Simulation summary

| Compound | Space group | System | Theory | Remark | Result | experimental value |
|---|---|---|---|---|---|---|
| CaMg₂N₂ (calcium magnesium nitride) | P3̄m1 | -1.5% axial strain in the [0001] direction | DFT-HSE06 | - | calculated energy gap 3.33 eV | unstrained CaMg2N2 (trigonal P-3m1): band gap 3.2 eV (powder, 300 K, diffuse reflectance) |
| Hf2 N2 O1 | I4/mmm | - | DFT-r2SCAN | - | orientationally averaged electronic relative permittivity εr,∞ 4.939; isotropically averaged refractive index n(λ → ∞) 2.222; birefringence (ne − no) -0.371 | - |
| Ge1 In1 La1 Y1 | Amm2 | - | HSEsol+SOC | - | volume per atom 27.0 A^3/atom | - |
| Ba1 Ca1 Mo2 N2 | P4̄m2 | - | r²SCAN+SOC | - | ΔHf -0.32 eV per atom | - |
| Ca4 Nb2 S9 | P6₃/m | - | DFT-PBEsol | - | lowest zone-center optical phonon frequency (negative if imaginary) -91.62 cm-1; orientationally averaged electronic relative permittivity εr,∞ 7.062; isotropically averaged refractive index n(λ → ∞) 2.657 | - |
| As1 Cu4 P3 Ra2 | Amm2 | - | DFT-HSE06 | - | calculated energy gap 0.00 eV | - |
| Ta1 Ti1 W2 | P2/m | - | DFT-PBEsol | - | ΔHf -0.04 eV per atom | - |
| Al1 Ga7 | P6̄m2 | - | DFT-HSE06 | doubtful: it includes the strain energy of another functional's geometry | ΔHf 0.08 eV per atom | - |
| In1 Ru2 Y3 | P4/mmm | - | DFT-PBEsol | - | volume per atom 21.2 A^3/atom | - |
| Br6 Cd1 Cs2 Mg1 | Fm3̄m | - | Hartree-Fock | - | calculated direct band gap 9.796 eV | - |
| Ga2 V1 Zn1 | P4/mmm | - | MACE-MPA-0 (machine-learned potential) | - | volume per atom 14.5 A^3/atom | - |
| BaSi₂ (barium disilicide) | P6₃mc | - | optB88-vdW | - | ΔHf -0.36 eV per atom | BaSi2 (Pnma): formation enthalpy -140 kJ/mol (powder, Knudsen effusion vapour pressures) |